Computed values

orthorhombic AuS$_{2}$Cl (C222$_{1}$) by LDA (remark: doubtful: it relaxed to a cell whose proportions differ from the given one's by over 8%; without LO-TO splitting) => top optical phonon 631 cm-1
tetragonal La$_{2}$CuAu$_{3}$Pb$_{4}$ (P-4m2) by LDA (remark: doubtful: it includes the strain energy of another functional's geometry) => energy of formation -0.34 eV/atom
orthorhombic In$_{2}$W$_{3}$O$_{12}$, -1.5% biaxial strain in the (001) plane by HSE06 => computed smallest direct gap 6.296 eV, energy relative to the unstrained cell 1.829 meV/atom, mean in-plane stress, positive in tension -1.039 GPa
tetragonal Ti$_{4}$CoCu$_{8}$Al$_{3}$ (P4/mmm), +0.8% biaxial strain in the (001) plane by r2SCAN => net moment 0.32 μB/atom
trigonal ordered Sn$_{0.5}$Si$_{0.5}$O$_{2}$ (P312), P312 order with 12% unlike pairs by HSE06 => energy relative to the P63 order 20.75 meV/atom
monoclinic C$_{6}$BrCl$_{2}$N$_{3}$O$_{6}$ (C2), at 1.5 GPa by LDA (remark: doubtful) => hole mass (harmonic mean over directions) 1.853 m_e
cubic RuIr$_{3}$ (Pm-3m), on the lattice of FeIr3 by r2SCAN => bulk modulus 397 GPa; vs measured: unstrained Ir0.75Ru0.25 (alloy, Fm-3m): bulk modulus = 332 GPa (X-ray diffraction in a diamond anvil cell)
tetragonal Cs$_{2}$VBr$_{4}$I$_{2}$ (I4/mmm) by r²SCAN-L => computed band gap 0.00 eV
tetragonal LuScCu$_{2}$O$_{2}$Se$_{2}$ (P4mm), -4.5% uniaxial strain along [110] by HSE06 => computed smallest direct gap 2.394 eV, median energy of the optical transitions 6.413 eV
monoclinic Sn$_{2}$H$_{2}$Cl$_{4}$ (P2$_{1}$/c) by GW (G₀W₀@r²SCAN) => computed band gap 5.61 eV
rhombohedral ordered Ba$_{0.5}$Sr$_{0.5}$TiO$_{3}$ (R3m) by HSE06 (remark: doubtful) => hole mass (harmonic mean over directions) 1.132 m_e
orthorhombic Ag$_{2}$CuF$_{4}$ (Cmce), +0.5% biaxial strain in the (001) plane by PBEsol+U+D3(BJ) => computed band gap 0.75 eV
trigonal W$_{2}$Mo$_{2}$CrN$_{5}$ (P3m1) by r2SCAN => lattice constant a 2.839 Å, lattice constant c 28.09 Å, density 11.54 g/cm³, mean distance to the nearest neighbour 2.137 Å, shortest distance from N to its first shell of neighbours 2.064 Å, longest distance from N to its first shell of neighbours 2.226 Å
Mo₄ReS₉Te (No. 8) by r²SCAN+D3(BJ) => computed band gap 0.00 eV
cubic pyrochlore Ca$_{2}$Ta$_{2}$O$_{7}$, -1.6% uniaxial strain along [111] by r2SCAN => hole mass (harmonic mean over directions) 1.738 m_e, energy relative to the unstrained cell 3.171 meV/atom, uniaxial stress, positive in tension -4.642 GPa
B2 ScRu (Pm-3m) by WC => volume 16.0 Å³/atom; vs measured: volume = 16.43 Å³/atom (diffraction)
cubic NiAlGe (F-43m) by WC => density of states within about 0.2 eV of the Fermi level 0.348 states/eV per atom, mean Fermi velocity 8.789 10⁵ m/s, shear modulus (Hill average) 58.63 GPa, Young's modulus (Hill average) 153.2 GPa, elastic constant C11 195.8 GPa, elastic constant C12 100.2 GPa
tetragonal Ag$_{2}$Co$_{3}$ (I4/mmm) by PET-OMat-S (machine-learned potential) => energy of formation 0.22 eV/atom
L12 Pt3Ag (Pm-3m) by SCAN => mean Fermi velocity 4.200 10⁵ m/s
Ga2Al4P3Sb3 (P-4m2), P-4m2 order with 22% unlike pairs by PET-MAD-S 1.6 (machine-learned potential) => elastic constant C44 46.22 GPa, Poisson's ratio (Hill average) 0.259, Vickers hardness (empirical estimate) 5.418 GPa, longitudinal speed of sound in a polycrystal 5.269 km/s, transverse speed of sound in a polycrystal 3.005 km/s, elastic Debye temperature 342.0 K
CaZnO2 (Pmmn), -1.2% biaxial strain in the (001) plane by rigid-ion Morse (force field) => volume 11.2 Å³/atom
rhombohedral Mg$_{2}$Cd$_{5}$Te$_{7}$ (R3m) by r2SCAN => mean electron mass 0.12 m_e
tetragonal ordered CuS$_{0.25}$Te$_{0.75}$ (P4mm), on the lattice of Fe4STe3 by TPSS => computed band gap 0.00 eV
monoclinic ordered Mg$_{2}$SI$_{1.5}$Br$_{0.5}$ (Cm) by HSE06+D3(BJ) => volume 24.5 Å³/atom